DFT results

| formula | space group | case | functional | result | observed |
|---|---|---|---|---|---|
| CaSeO<sub>3</sub> | P2<sub>1</sub>/c | - | r2SCAN | single-particle level of the hole polaron measured from the VBM 1.70 eV; hole self-trapping energy 0.63 eV; energy level above the VBM of a hole self-trapped on O 0.00 eV | - |
| Zn<sub>3</sub>Ni<sub>36</sub>VO<sub>40</sub> | P-1 | - | HSE06 | E<sub>form</sub> -1.49 eV atom⁻¹ | - |
| AlIr<sub>2</sub>O<sub>6</sub> | P4<sub>2</sub>/mnm | (110) facet | r2SCAN | γ<sub>surf</sub> 1.74 J/m² | - |
| ZrAl2 | Fd-3m | - | r2SCAN | E<sub>form</sub> -0.61 eV atom⁻¹ | ZrAl2 (P63/mmc): formation enthalpy = -147 kJ/mol (298.15 K, value recommended from a review of earlier thermodynamic measurements) |
| BaAl<sub>2</sub>Si<sub>2</sub> | I4/mmm | (105) facet | r2SCAN | γ<sub>surf</sub> 0.66 J/m² | - |
| Zn<sub>4</sub>BeS<sub>5</sub> | I-4m2 | (1110) facet | band alignment in G0W0 (on r2SCAN's bands) | ionization energy (G0W0) 7.32 eV; hole driving force for water oxidation (G0W0, pH 7) 2.07 eV | - |
| TiGeSi | Cmcm | face: (0 1 0), rich: Ge | r2SCAN | (010) surface energy γ for the lowest-energy termination at the germanium-rich limit 1.16 J/m² | - |
| GaAs<sub>3</sub>O<sub>6</sub> | Cmc2<sub>1</sub> | - | r2SCAN+U | cell volume per atom 15.5 Å3/atom | - |
| Y<sub>8</sub>C<sub>5</sub> | C2/m | - | r2SCAN | surface energy of the most stable facet and termination 0.72 J/m² | - |
| AgMg<sub>2</sub>GaTe<sub>4</sub> | I-42m | S interstitial (S<sub>i</sub>) | r2SCAN+rVV10, against HSE06's band edges | defect donor level below the conduction band edge 1.96 eV; E<sub>A</sub> − E<sub>V</sub> 1.77 eV; depth of the defect's deepest level from the nearer band edge 0.41 eV | - |
| CuCd<sub>2</sub>GaS<sub>4</sub> | I-4 | - | r2SCAN | ε<sub>elec</sub> from r2SCAN 6.58 | - |
| Sc<sub>4</sub>InTe<sub>6</sub> | Cmcm | - | r2SCAN+rVV10 | modulus of rigidity (G) 25 GPa; modulus of elasticity 63 GPa | - |
| brownmillerite Sr<sub>2</sub>In<sub>2</sub>O<sub>5</sub> | - | - | G0W0 from r2SCAN (with r2SCAN's spin-orbit coupling added) | theoretical lowest direct energy gap at the G0W0 level including spin–orbit interaction 2.91 eV; theoretical offset of the smallest direct gap above the band gap in G0W0 with SOC 0.00 eV | - |
| Mg<sub>4</sub>Ga<sub>2</sub>N | I4<sub>1</sub>/amd | neutral vacant N site (Va<sub>N</sub>) | r2SCAN | change in net magnetic moment per vacancy 0.00 μB | - |
| stannite Ag<sub>2</sub>ZnSiSe<sub>4</sub> | - | - | r2SCAN+rVV10 | net magnetization 0.00 μB/atom | - |
| Li<sub>6</sub>Nb<sub>2</sub>O<sub>7</sub> | P-1 | (212) facet | r2SCAN | γ<sub>surf</sub> 0.86 J/m² | - |
| MgFeCrO<sub>4</sub> | Imma | - | r2SCAN+U | modulus of rigidity (G) 75 GPa; modulus of elasticity 198 GPa | - |
| Hf<sub>6</sub>C<sub>5</sub> | C2/m | - | r2SCAN | F adsorption energy (r2SCAN) -2.403 eV | - |
| Cs12Pb11GeBr24Cl12 | Cm | - | HSEsol | crystallographic density D<sub>x</sub> 4.85 g/cm³; energy relative to competing phases 12 meV atom⁻¹ | - |
| Y<sub>2</sub>O<sub>2</sub>(O<sub>2</sub>) | C2/m | (11-1) facet | r2SCAN | ionization potential 5.33 eV | - |
| Ra<sub>3</sub>GeO<sub>5</sub> | I4/mcm | (101) facet | r2SCAN | γ<sub>surf</sub> 0.69 J/m² | - |
| V<sub>2</sub>O<sub>3</sub>(SO<sub>4</sub>)<sub>2</sub> | C2/c | - | r2SCAN | net magnetization 0.00 μB/atom | - |
| Ba5Nb4O15 | P-3m1 | (01-12) surface | r2SCAN | γ<sub>surf</sub> 0.88 J/m² | - |
| Hf<sub>2</sub>Fe<sub>3</sub>Ir | P6<sub>3</sub>/mmc | - | r2SCAN | net magnetization 0.00 μB/atom | - |
| ordered CuIn<sub>0.5</sub>Al<sub>0.5</sub>SeS | P1 | - | r2SCAN, at 300 K | conduction-band density of states effective mass 0.16 m_0; density of states effective mass of holes m<sub>dh</sub> 1.60 m_0 | - |
| MgGeAs2 | I-42d | - | py-sc-fermi, on r2SCAN's energies with HSE06's band edges | Fermi level position above the valence band edge at 700 K 0.64 eV; log10 valence-band hole density (cm⁻³, T = 700 K) 14.7 | - |
| MnGa2F6 | Pnma | neutral Ga vacancy | r2SCAN | change in net magnetic moment per vacancy 1 μB | - |
| NaPd6As4 | P-6m2 | (10-10) surface | r2SCAN | γ<sub>surf</sub> 0.81 J/m² | - |
| Mg<sub>3</sub>Nb<sub>6</sub>O<sub>11</sub> | P-3m1 | - | r2SCAN | theoretical bandgap energy 0.50 eV | - |
| Bi2Ga4S9 | P21/m | - | HSE06+D3 | theoretical min. direct gap 2.23 eV; theoretical band-gap energy (incl. SOC) 2.00 eV; crystallographic density D<sub>x</sub> 5.46 g/cm³; energy relative to competing phases 56 meV atom⁻¹ | - |
| Ag4Cu4Al8Te15S | P1 | - | HSEsol | E<sub>form</sub> -0.49 eV atom⁻¹ | - |
| Nb3Tc | Fm-3m | - | r2SCAN | crystallographic density D<sub>x</sub> 9.29 g/cm³; energy relative to competing phases 26 meV atom⁻¹; energy of cohesion 6.60 eV atom⁻¹; DOS(E<sub>F</sub>) 0.67 per eV per atom | - |